First-principles data

Q: What does PET-OMat-S (machine-learned potential) give for orthorhombic Ti2ZrS (space group No. 63)?
A: The Hill shear modulus is 72.89 GPa, the isotropic Young's modulus in the Voigt–Reuss–Hill (VRH) scheme is 185.1 GPa, the Poisson's ratio (Voigt–Reuss–Hill average) is 0.269, the polycrystalline longitudinal sound velocity is 6.463 km s⁻¹, the speed of sound (shear waves, polycrystal) is 3.631 km s⁻¹ and the elastic Debye temperature θD is 473.0 K.

Task: estimate the SevenNet-0 (machine-learned potential) result for monoclinic CuAg4Mo3 (space group No. 10) (remark: without LO-TO splitting).
Answer: highest-frequency Γ mode without LO–TO splitting 214 1/cm

Task: estimate the DFT-LDA result for tetragonal FeMnSe2 (space group No. 115).
Answer: computed bandgap energy 0.00 eV

Q: What does DFT-LDA give for triclinic C14H16Cu2N8S4 (space group No. 2) (at a pressure of 0.5 GPa)?
A: The total magnetic moment per atom is 0.05 μ_B/atom.

Q: What does SevenNet-0 (machine-learned potential) give for orthorhombic Cr3CP (space group No. 63)?
A: The volume per atom is 10.7 Å3/atom.

Task: estimate the PET-MAD-S 1.6 (machine-learned potential) result for Bi2InS4I (space group C2/m) (-3% biaxial strain in the (001) plane).
Answer: strain-induced change in total energy 12.71 meV atom⁻¹ and avg. in-plane stress (+ = tension) -2.580 GPa

Task: estimate the GGA-PBEsol result for orthorhombic AlCo4Mn3 (space group No. 63).
Answer: total magnetic moment per atom 1.50 μ_B/atom

Task: estimate the Stillinger-Weber (force field) result for 6H-zinc sulfide (space group No. 186) (-3% uniaxial deformation along [11-20]).
Answer: volume per atom 19.6 Å3/atom
As measured, unstrained ZnS (4-layer polytype, P63mc) has a volume of 19.81 Å³/atom (diffraction).

Q: What does r²SCAN give for rhombohedral Al3GaMg2O8 (space group No. 160) (under biaxial strain of +1.2% in the (10-10) plane)?
A: The harmonic mean of the directional hole effective masses is 1.707 m_e, the strain-induced change in total energy is 3.138 meV atom⁻¹ and the avg. in-plane stress (+ = tension) is 4.611 GPa.

Task: estimate the HSE06+D3 result for triclinic GaHgCl4 (space group No. 2) (at a pressure of 2 GPa).
Answer: lattice constant a 6.246 Å, unit cell dimension b 6.260 Å, c lattice constant 9.062 Å, ρ 4.531 g/cm^3, ⟨dNN⟩ 2.230 Å and shortest Ga–neighbor distance in the first coordination shell 2.149 Å

Task: estimate the GGA-PBEsol result for triclinic SnIn5AsP2Te (space group No. 1).
Answer: volume per atom 29.7 Å3/atom

Q: What does r²SCAN give for tetragonal AuNb (space group No. 123)?
A: The ρ is 13.85 g/cm^3, the lattice constant a is 2.881 Å, the c lattice constant is 4.187 Å and the average nearest-neighbor distance at the 12-coordinate Au site is 2.908 Å.

Q: What does HSE06+D3 give for monoclinic Sb4As2TeS3 (space group No. 8)?
A: The computed Eg^dir is 0.616 eV.

Task: estimate the rSCAN result for Mg2KAlTe4 (space group I-42m).
Answer: computed bandgap energy 2.29 eV

Task: estimate the WC result for Li3LaAs2 (space group P-3m1).
Answer: lowest photon energy hν with α ≥ 10 μm⁻¹ 1.137 eV, optical reflectivity at a wavelength of 589 nm 40.44 %, n at 589 nm 3.846, extinction coefficient k at 589 nm 1.531, n at 193 nm 1.052 and extinction coefficient k at 193 nm 2.200

Q: What does optB88-vdW give for tetragonal Pb2Pt2La (space group No. 129) (remark: doubtful: it includes the strain energy of another functional's geometry)?
A: The E_form is -0.46 eV atom⁻¹.

Task: estimate the GGA-PBEsol result for monoclinic Co4KRbTe4 (space group No. 12) (spins antiparallel between neighbouring (110) planes).
Answer: ρ 6.350 g/cm^3 and ⟨dNN⟩ 2.682 Å

Task: estimate the DD-RSH-CAM result for monoclinic Ga2Au2S3Te (space group No. 5).
Answer: computed bandgap energy 1.76 eV

Task: estimate the r²SCAN result for trigonal Lu2MgS3 (space group No. 164) (remark: without LO-TO splitting).
Answer: highest-frequency Γ mode without LO–TO splitting 351 1/cm

Q: What does r²SCAN give for trigonal BiPtBaO6 (space group No. 149)?
A: The computed bandgap energy is 0.00 eV.

Task: estimate the HSE result for cubic CdRh7 (space group No. 225).
Answer: Hill shear modulus 132.2 GPa, isotropic Young's modulus in the Voigt–Reuss–Hill (VRH) scheme 337.6 GPa, single-crystal elastic constant C11 380.3 GPa, single-crystal elastic constant C12 187.4 GPa, single-crystal elastic constant C44 163.4 GPa and Poisson's ratio (Voigt–Reuss–Hill average) 0.277

Q: What does vdW-DF-cx give for Li4SiGeS6 (space group Cm) (+1.5% biaxial strain in the (001) plane)?
A: The volume per atom is 20.4 Å3/atom.

Q: What does HSE give for monoclinic Ni2Au2TeO6 (space group No. 12) (lattice parameters set to Ag2Ni2TeO6 values)?
A: The total magnetic moment per atom is 0.36 μ_B/atom.

Task: estimate the PET-OMat-S (machine-learned potential) result for cubic hafnium dodecaboride (HfB12) (space group No. 225).
Answer: Hill shear modulus 209.4 GPa, isotropic Young's modulus in the Voigt–Reuss–Hill (VRH) scheme 487.3 GPa, single-crystal elastic constant C11 443.9 GPa, single-crystal elastic constant C12 140.2 GPa, single-crystal elastic constant C44 259.7 GPa and Poisson's ratio (Voigt–Reuss–Hill average) 0.164